Calculated properties

MACE-MPA-0+D3(BJ) (machine-learned potential) gives triclinic Bi1 Cs2 O4 Sb1 (P1, No. 1) a bulk modulus B of 24 GPa. SevenNet-l3i5 (machine-learned potential) predicts that monoclinic O7 Sc2 Si1 Zr1 (Cm, No. 8) has a lowest optical-branch frequency at the BZ center (negative for an imaginary mode) of 83.57 1/cm. GGA-PBE predicts that LaGaO3 (I4/mcm) (on the lattice of LaAlO3) has an average nearest-neighbor distance ⟨d_NN⟩ of 2.034 Å and a mean Ga-site bond distance (CN = 6) of 1.937 Å. PBE+D4 predicts that orthorhombic Br3 Cl1 Cs4 (Cmmm, No. 65) ((001)-plane biaxial strain: -1%) (remark: doubtful) has a harmonic mean of the directional hole effective masses of 1.596 m₀. RPBE predicts that cubic SrZrO3 (Pm-3m, No. 221) has a theoretical energy gap of 3.21 eV. GGA-PBEsol predicts that an isolated sheet of Cd1 Cl4 Mg1 (in-plane uniaxial ε = +2%, ⊥ shortest lattice translation) has an IP of 7.97 eV. rSCAN gives rhombohedral Al2 Ca1 Hf1 O6 (R32, No. 155) a harmonic mean of the directional hole effective masses of 0.961 m₀. GGA-PBEsol gives tetragonal Ba2 Bi1 O6 Sc1 (P4/mmm, No. 123) (ordered P4/mmm structure with 67% unlike-atom pairs) a formation enthalpy of -2.45 eV/atom. HSE gives F1 Li1 a theoretical E_g^dir of 11.56 eV. In experiments on F1 Li1 (Fm-3m), the band gap is 13.6 eV (NaCl structure). GGA-PBEsol predicts that orthorhombic Hf1 O8 Ti3 (C222, No. 21) (remark: without LO-TO splitting) has a highest Γ-point phonon frequency of 833 1/cm. LAK gives γ'-MoC (P63/mmc) (on the lattice of MoN) an average DOS within approximately ±0.2 eV of the Fermi level of 0.292 states/eV per atom. GGA-PBEsol predicts that rhombohedral Sb (-2.4% uniaxial deformation along [0001]) has an atomic volume of 29.5 Å3/atom. Experiment gives unstrained Sb (R-3m) a volume of 30.14 Å³/atom (diffraction).